optB88-vdW run on graphite (C) (space group P63/mmc), sheet, 1 layer (remark: doubtful) finished: work function Φ = 4.49 eV; vs observed: C (graphene, P63/mmc): work function = 4.34 eV (monolayer, film)
MACE-MPA-0 (machine-learned potential) run on NaHF2 (space group No. 166), Pt-for-Na substitution, 1 in 8 finished: substitution energy E_sub = 6.97 eV
DFT (PBEsol) run on ordered W0.5Mo0.5Ge0.5Si1.5 (space group No. 38), (010) slab, 6.8 Å film finished: electronic DOS in a window of about ±0.2 eV centered on the Fermi energy = 0.661 states/eV per atom
DFT (PBE) run on CdInAlO4 (space group No. 160), neutral antisite In on the Al sublattice, 28-atom cell, from the pure elements (remark: doubtful: it includes the strain energy of another functional's geometry) finished: defect formation energy = 4.16 eV
rev-vdW-DF2 run on PdPtSTe (space group No. 160), two-dimensional structure, 2 layers (remark: doubtful) finished: work function Φ = 5.76 eV
DFT (PBE) run on Al2GaAs3 (space group Imm2), (010) surface, 12.2 Å film finished: computed E_gap = 1.05 eV
PW91 run on ordered GeTe0.75Se0.25, Sb-for-Te substitution (site 2 of 2) in a sheet, 16.7% Sb (remark: doubtful) finished: work function Φ = 4.47 eV
r2SCAN meta-GGA run on BaSb2O6 (space group No. 162), (11-20) slab, 8.1 Å film finished: surface energy γ = 1.20 J/m2
PET-MAD-S 1.6 (machine-learned potential) run on CdHgSeTe (space group P3m1) finished: lowest optical phonon frequency at Γ (imaginary shown as negative) = 28.13 cm⁻¹
DFT (PBE) run on bcc Fe (space group No. 229), (001) slab, 9.9 Å film finished: average nearest-neighbor distance = 2.449 Å, distance between the top and bottom atomic planes of the slab = 8.573 Å, minimum nearest-neighbour distance = 2.438 Å
DFT (PBEsol) run on LiVF4 (space group I41/a), (110) surface, 5.1 Å film finished: average nearest-neighbor distance = 1.889 Å, distance between the top and bottom atomic planes of the slab = 5.637 Å, minimum nearest-neighbour distance = 1.765 Å
PW91 run on TiCrH (space group No. 38), (010) slab, 8.0 Å film (remark: doubtful) finished: electronic DOS in a window of about ±0.2 eV centered on the Fermi energy = 0.933 states/eV per atom
r2SCAN+D3(BJ) run on ordered SnPtS3.5Se0.5 (space group No. 8) finished: cell volume per atom = 21.7 Å3/atom
RPBE+D3 run on alpha-Ga2O3 (space group No. 167), (0001) slab, 4.5 Å film finished: computed E_gap = 2.46 eV; vs observed: bulk Ga2O3 (α, corundum, R-3c): band gap = 5.1 eV
vdW-DF run on LuScSiGeO7 (space group No. 1) (remark: doubtful: it includes the strain energy of another functional's geometry) finished: E_form = -2.95 eV/atom
PET-OMAD-S (machine-learned potential) run on WMoSi4 (space group C2/m), (100) surface, 4.1 Å film finished: surface energy γ = 2.41 J/m2
DFT (PBEsol) run on In2AlSb3 (space group I-4m2), (100) surface, 9.1 Å film finished: EA = 3.96 eV
MACE-MPA-0 (machine-learned potential) run on CoNiB2 (space group No. 38), neutral missing Ni atom, 24-atom cell, from the pure elements finished: defect formation energy = 1.37 eV
r2SCAN meta-GGA run on ordered Rb0.5Na0.5F (space group No. 166), neutral missing F atom, 28-atom cell finished: average displacement of first-nearest-neighbor atoms away from the defect site = 0.100 Å, maximum host-atom displacement Δr_max = 0.127 Å
DFT (PBEsol) run on HfMoCN (space group No. 156), Zr-for-Hf substitution, 1 in 9 finished: substitution energy E_sub = 0.03 eV
DFT (PBE) run on ordered Ba0.5Sr0.5Cd (space group No. 225) finished: E_form = -0.33 eV/atom
DFT (PBEsol) run on tetragonal PdF2 finished: E_form = -1.00 eV/atom; vs observed: formation enthalpy = -495 kJ/mol (at 298 K, by solution calorimetry)
DFT (PBEsol) run on Nb2Mn, slab model of the (0001) surface, about 11 Å thick ({111} on the underlying cubic axes), with Ta for the outermost Nb finished: work function Φ = 3.64 eV
DFT (PBE) run on ordered AlSb0.75P0.25 (space group No. 215), Si-for-Sb substitution, 1 in 12 finished: lattice parameter a = 6.011 Å, mean dopant-site bond length (CN = 4) = 2.460 Å, lattice volume change on a per-atom basis = -1.627 %